Computed values

compound & symmetry & system & observed & functional & remark & result \\
\hline
chalcopyrite silver gallium selenide & - & (110) facet, 8.4 Å thick & bulk AgGaSe2 (I-42d): band gap = 1.76 eV (single crystal, 295 K, optical absorption edge) & HSE & - & theoretical band gap 2.38 eV \\
Sn2HfGe3Si2O16 & Pmm2 & - & - & GGA-PBE & doubtful: it includes the strain energy of another functional's geometry & formation energy -1.89 eV per atom \\
W6C5 & C2/m, #12 & (110) facet, 4.4 Å thick & - & GGA-PBEsol & - & density of states within about 0.2 eV of the Fermi level 0.546 states/eV per atom \\
hexagonal yttrium oxide & P-3m1, #164 & N replacing O (NO) (6-fold site), with 16.7% nitrogen & - & WC & - & net spin moment of the cell 1 μB; largest spin moment on one atom 0.369 μB \\